First-principles data

Calculations on the (130) surface of Ti3SiO (Cmcm) with r²SCAN+rVV10 yield an electron work function of 3.96 eV.

With HSE06, we obtain for Ca2Sb2O7 (Fd-3m) a calculated band gap Eg of 1.44 eV. When Ca2Sb2O7 (Imma) is measured, the band gap is 3.6 eV (powder).

Calculations on CaBe7Sn8Sb16 (I-4) with HSEsol yield an atomic volume of 28.4 Å3/atom.

With BEEF-vdW, on RPBE's structures, we obtain for the (11-21) surface plane of hexagonal NbSi2 a CO adsorption energy (BEEF-vdW) of -1.49 eV.

With HSE06, we obtain for Gd16Bi15AlO48 (R3, No. 146) a calculated band gap Eg of 3.77 eV.

With an optimally tuned hybrid with spin-orbit coupling, we obtain for Cu2ZnGeSe2S2 (Pmn2_1, No. 31) a calculated band gap Eg of 1.61 eV. In experiments on Cu2ZnGeSe2S2 (alloy, I-4), the band gap is 1.69 eV (film, external quantum efficiency edge).

Calculations on the (130) surface plane of Y6GaS4 (Cmcm, No. 63) (differently terminated) with r²SCAN+rVV10 yield a specific surface energy of 1.21 J m-2.

With r2SCAN, we obtain for Cu7TlP16 (P1, No. 1) a high-frequency dielectric constant ε∞ (r2SCAN) of 16.24.

With HSE06, we obtain for zinc-blende BePo a calculated band gap Eg of 2.24 eV.

With HSE06, we obtain for Ho2Sn2O7 (Fd-3m, No. 227) (remark: 4f levels left out) a calculated band gap Eg of 4.52 eV.

Calculations on CdZn4Te5 (I-4, No. 82) with DD-RSH-CAM with spin-orbit coupling yield a calculated band gap Eg of 2.29 eV.

With r²SCAN+rVV10, we obtain for LiSi2As3 (Cc, No. 9) a K0 of 61 GPa.

With r2SCAN, we obtain for Zr4CN3 (Cmmm, No. 65) a density of 7.06 g/cm3, an energy relative to competing phases of 2 meV per atom, a cohesive energy of 7.33 eV/atom and a DOS at EF of 0.29 per eV per atom.

With r2SCAN, we obtain for Sc5ZrC4 (C2/m, No. 12) a K0 of 122 GPa.

Calculations on the (001) surface plane of Cs2TaNiTe4 (C2/c, No. 15) with r²SCAN+rVV10 yield a specific surface energy of 0.17 J m-2.

With r²SCAN+rVV10, we obtain for FeTh3I3 (P2_1/m, No. 11) an atomic volume of 33.2 Å3/atom.